{"formula": "GaBN2", "sg": "P3m1, no. 156", "xc": "rev-vdW-DF2", "computed direct band gap [eV]": 0.856}
{"formula": "EuZn2Sb2", "sg": "P-3m1", "case": "at 6 GPa", "xc": "GGA-PBE", "atomic volume [Å³/atom]": 24.1}
{"formula": "NbZr3O8", "sg": "I4/mmm, no. 139", "case": "at p = 6 GPa", "xc": "GGA-PBEsol", "density of states N(E) averaged over approximately EF ± 0.4 eV [states/eV per atom]": 0.329}
{"formula": "Zn6GaSb", "sg": "P-6m2, no. 187", "xc": "GGA-PBE", "ΔEf [eV per atom]": 0.12}
{"formula": "Ge4SSe3", "sg": "Pm", "case": "at 6 GPa", "xc": "rev-vdW-DF2", "lattice parameter along the a axis [angstrom]": 4.076, "lattice parameter b [angstrom]": 3.777, "cell length c [angstrom]": 10.39, "D_calc [g/cm3]": 5.810, "mean nearest-neighbor separation [angstrom]": 2.514}
{"formula": "NbWO4", "sg": "P2_1/c, no. 14", "xc": "GGA-PBEsol", "computed electronic band gap [eV]": 0.00}
{"formula": "ZrTa", "sg": "P-3m1, no. 164", "xc": "r²SCAN", "remark": "doubtful: it includes the strain energy of another functional's geometry", "ΔEf [eV per atom]": 0.29}
{"formula": "Mo3VS2Te6", "sg": "Pmm2, no. 25", "case": "(010) biaxial strain, ε = -3%", "xc": "rev-vdW-DF2", "lattice parameter along the a axis [angstrom]": 3.348, "lattice parameter b [angstrom]": 14.15, "cell length c [angstrom]": 5.790, "D_calc [g/cm3]": 7.073, "mean nearest-neighbor separation [angstrom]": 2.591, "shortest Te nearest-neighbour distance [angstrom]": 2.643}
{"formula": "ZrSiO4", "sg": "I-4m2, no. 119", "xc": "HSE", "computed electronic band gap [eV]": 5.02, "experiment": "ZrSiO4 (body-centred tetragonal, I41/amd): band gap = 6.5 eV (approximate experimental value)"}
{"formula": "In4Ga3AlN8", "sg": "P3m1, no. 156", "xc": "MACE-MPA-0 (machine-learned potential)", "atomic volume [Å³/atom]": 13.8}
{"formula": "PdNiSi", "sg": "P3m1", "case": "+1% uniaxial strain along [1-100]", "xc": "GGA-PBEsol", "atomic volume [Å³/atom]": 12.6}
{"formula": "TiMoN2", "sg": "P3m1, no. 156", "xc": "PET-OMat-S (machine-learned potential)", "Hill-averaged shear modulus GH [GPa]": 18.51, "Young's modulus E in the Hill approximation [GPa]": 53.98, "C11 [GPa]": 245.6, "C12 [GPa]": 160.9, "C13 [GPa]": 199.7, "C33 [GPa]": 416.0}
{"formula": "Mo4InSe8", "sg": "F-43m", "xc": "PET-OMat-S (machine-learned potential)", "frequency of the lowest Γ-point optical mode (negative values denote imaginary frequencies) [cm^-1]": 83.68}
{"formula": "ErCoO3 perovskite", "xc": "PBE+U", "atomic volume [Å³/atom]": 10.3, "experiment": "volume = 10.20 Å³/atom (diffraction)"}
{"formula": "Ta2Al3C4", "sg": "P6_3/mmc, no. 194", "case": "uniaxially strained by +1% along [1-100]", "xc": "PET-MAD-S 1.6 (machine-learned potential)", "E_strained − E_unstrained [meV atom⁻¹]": 1.213, "uniaxial stress σ (positive in tension) [GPa]": 3.527}
{"formula": "Cd5ZnS5Se", "sg": "P2, no. 3", "case": "uniaxially strained by +1.5% along [001]", "xc": "HSE06@PBE", "computed electronic band gap [eV]": 1.92}
{"formula": "Ba2CaMoO6", "sg": "I4/m, no. 87", "xc": "GGA-PBE", "C33 [GPa]": 210.1, "C44 [GPa]": 12.22, "VRH Poisson's ratio": 0.364}
{"formula": "MgBr2", "case": "two-dimensional (2D) nanosheet", "xc": "TPSS", "CBM effective mass [m_0]": 0.42}
{"formula": "Al4P3As", "sg": "Amm2", "xc": "GGA-PBEsol", "hole effective mass (harmonic mean over directions) [m_0]": 0.320}
{"formula": "YIn2AlO6", "sg": "R3, no. 146", "case": "uniaxially strained by -0.8% along [0001]", "xc": "MACE-MPA-0+D3(BJ) (machine-learned potential)", "E_strained − E_unstrained [meV atom⁻¹]": 0.462, "uniaxial stress σ (positive in tension) [GPa]": -1.510}
{"formula": "ordered GaAs0.2Sb0.8", "sg": "P4/mmm, no. 123", "xc": "PET-OMAD-S (machine-learned potential)", "atomic volume [Å³/atom]": 21.8}
{"formula": "Cd2HgS2Se", "sg": "P3m1, no. 156", "xc": "PET-OMAD-S (machine-learned potential)", "frequency of the lowest Γ-point optical mode (negative values denote imaginary frequencies) [cm^-1]": 24.29}
{"formula": "Nb3VO8", "sg": "Cmmm, no. 65", "xc": "PET-OMat-S (machine-learned potential)", "frequency of the lowest Γ-point optical mode (negative values denote imaginary frequencies) [cm^-1]": 72.33}
{"formula": "FeCoB2", "sg": "I-4m2", "xc": "GGA-PBEsol", "remark": "doubtful: it includes the strain energy of another functional's geometry", "ΔEf [eV per atom]": -0.44}
{"formula": "NaGaSSe", "case": "two-dimensional (2D) nanosheet", "xc": "CHGNet 0.3.0 (machine-learned potential)", "remark": "without LO-TO splitting", "highest-frequency Γ mode without LO–TO splitting [cm^-1]": 206}
{"formula": "CaNdV2O5", "sg": "P4/mmm", "xc": "r2SCAN+rVV10", "remark": "doubtful: it includes the strain energy of another functional's geometry", "ΔEf [eV per atom]": -2.97}
{"formula": "TiO2", "sg": "Pnma, no. 62", "xc": "MACE-MPA-0 (machine-learned potential)", "remark": "doubtful", "atomic volume [Å³/atom]": 17.3, "experiment": "TiO2 (P42/mnm): volume = 10.41 Å³/atom (diffraction)"}
{"formula": "ordered Sc0.75Al0.25N", "sg": "I4/mmm, no. 139", "xc": "GGA-PBEsol", "atomic volume [Å³/atom]": 10.6}
{"formula": "In5Al2Sb7", "sg": "R3m, no. 160", "xc": "MACE-MPA-0 (machine-learned potential)", "C44 [GPa]": 15.73}
{"formula": "hexagonal LaCl3", "sg": "P63/m", "case": "-1.6% biaxial strain in the (0001) plane", "xc": "CHGNet 0.3.0 (machine-learned potential)", "E_strained − E_unstrained [meV atom⁻¹]": 1.250, "mean in-plane normal stress in the tension-positive convention [GPa]": -0.463}
{"formula": "MoTe2", "case": "two-dimensional (2D) nanosheet, in-plane strain: +0.5%, biaxial", "xc": "HSE", "VBM depth below vacuum [eV]": 5.25}
{"formula": "body-centered cubic Rb", "xc": "GGA-PBEsol", "density of states N(E) averaged over approximately EF ± 0.2 eV [states/eV per atom]": 0.887, "average Fermi velocity [10⁵ m/s]": 7.352, "Hill-averaged shear modulus GH [GPa]": 0.94, "Young's modulus E in the Hill approximation [GPa]": 2.54, "C11 [GPa]": 3.34, "C12 [GPa]": 2.81, "experiment": "shear modulus = 0.91 GPa (bcc, 298 K), Young's modulus = 2.35 GPa (bcc, 298 K), C11 = 3.42 GPa (6 K), C12 = 2.5 GPa (bcc, 298 K)"}